TASK predicts that Mg2Cd2STe3 [Cm, #8] has a calculated minimum direct energy gap of 2.801 eV.
MS0 gives Ge incorporated on the As sublattice (GeAs) (9-fold site) in CaRh6As4 [P-6m2, #187] (site fraction 1/12) (remark: doubtful: it includes the strain energy of another functional's geometry) an energy of substitution of -0.40 eV.
DFT-PBEsol gives a neutral Ga antisite on the In site (GaIn) in InGa2Te4 [I-4, #82] (35-site supercell, all Δμ = 0 relative to the elemental phases) an E_f of -0.02 eV.
optB88-vdW predicts that a neutral Pb antisite on the Fe site (PbFe) (site 2 of 2) in PbFe2P4O14 [P-1, #2] (supercell size: 42 atoms) (remark: not the ground state) has a calculated largest energy gap near the Fermi level of 0.398 eV and a calculated E_gap (HOMO-LUMO) of 0.066 eV.
DFT-r2SCAN gives EuCd2Sb2 [P-3m1] a net spin moment of 1.40 μB/atom. Experiment gives it a saturation moment per atom of 1.39 μB (trigonal layered, CaAl2Si2 type, single crystal, 1.8 K, SQUID magnetization).
DFT (LDA) gives BaAuZn2Si [I4mm, #107] (remark: doubtful: it includes the strain energy of another functional's geometry) an enthalpy of formation of -0.42 eV atom⁻¹.
DFT-r2SCAN predicts that the (10-10) face of NiCu5 [P-3m1, #164] (slab thickness = 8.7 Å) has a net spin moment of 0.08 μB/atom.
vdW-DF2 predicts that Pt substituting for Ga in MnGa4 [Im-3m] (1 in 32) has an electronic DOS in a window of about ±0.4 eV centered on the Fermi energy of 0.367 states/eV per atom, a net spin magnetisation per cell of 0.000 μB and a max. atomic spin moment ms of 0.692 μB.
LAK gives the (001) face of Rb4OBr2 [I4/mmm, #139] (slab thickness = 8.5 Å) an E_vac − E_VBM of 2.45 eV.
DFT-HSE06 predicts that a neutral Ir vacancy (next to 12 Ir) in NbIr7 [Fm-3m] (32-atom cell) has an electronic DOS in a window of about ±0.4 eV centered on the Fermi energy of 0.541 states/eV per atom.
DFT-HSE06 gives a neutral Zn antisite on the Ir site (ZnIr) (next to 4 Ir, 6 Ti and 2 Zn) in Ti5Ir6Zn [C2/m, #12] (24-site supercell, all Δμ = 0 relative to the elemental phases) (remark: doubtful: it includes the strain energy of another functional's geometry) an E_f of 1.66 eV.
r2SCAN+D3(BJ)-ATM gives the (11-20) face of In2Al2BAs5 [R3m, #160] (slab thickness = 8.0 Å) a calculated minimum direct energy gap of 1.435 eV.
DFT-PBEsol gives PbTaNbV2O11 [R3m, #160] an enthalpy of formation of -2.48 eV atom⁻¹.
DFT-PBEsol predicts that the (010) face of PrIrGe [Pnma, #62] (slab thickness = 4.4 Å) has a calculated band-gap energy of 0.00 eV.
DFT-r2SCAN gives Na2AgTl3S6 [C2/m] (remark: doubtful: the cell and its end members may not have kept one structure) a mixing enthalpy with respect to R-3m AgTlS2 and R-3m NaTlS2 of 2.818 meV per atom.
PET-OMAD-S (machine-learned potential) gives La5Pt2 [C2/c, #15] (remark: without LO-TO splitting) an ω_max(Γ) of 136 1/cm.